First-principles data

1. La₃Au₂As₄, (010)-oriented film, around 8 Å in thickness, indices relative to the ordered structure's axes: HSE12+SOC calculated energy band gap 0.00 eV
2. rhombohedral Zr₃C (112̄0) in R3̄m, 9.7 Å thick film: hybrid DFT (HSE06) calculated energy band gap 0.00 eV
3. Ir7Rh2 in P-31m, (10-10) surface, 8.1 Å film: BEEF-vdW calculated energy band gap 0.00 eV
4. TiPt₂Al, (110)-oriented film, ~8 Å thick, outermost Al replaced by Ga: HSE12s calculated energy band gap 0.00 eV
5. FeSb₂O₆, (100)-oriented film, ~9 Å thick, outermost O replaced by Se: HISS (remark: doubtful: the run may have ended in a false, metastable or unconverged electronic or spin state) calculated energy band gap 0.00 eV
6. PuNiC2 in Amm2, (010) surface, 6.8 Å film: HSE03 calculated energy band gap 0.00 eV
7. ZrIrNi in P21/m: hybrid DFT (HSE06) calculated energy band gap 0.00 eV
8. Bi2OS2 in P4/nmm: DFT (LDA) calculated energy band gap 0.82 eV [expt.: optical gap = 0.99 eV (from a Tauc plot that assumes a direct transition, at an unstated temperature, by diffuse reflectance, on a powder)]
9. monoclinic MgCdZn₂S₄ in Cm: evGW@r2SCAN calculated energy band gap 3.33 eV
10. orthorhombic RbKMgSnTe₄ in I222: DD-PBE0 calculated energy band gap 1.87 eV
11. rhombohedral Mg₄Pd₃Au (112̄0) in R3̄m, 9.0 Å thick film: hybrid DFT (HSE06) calculated energy band gap 0.00 eV
12. CoPt2 in I41/amd, (110) surface, 6.7 Å film: DFT (PBEsol) calculated energy band gap 0.00 eV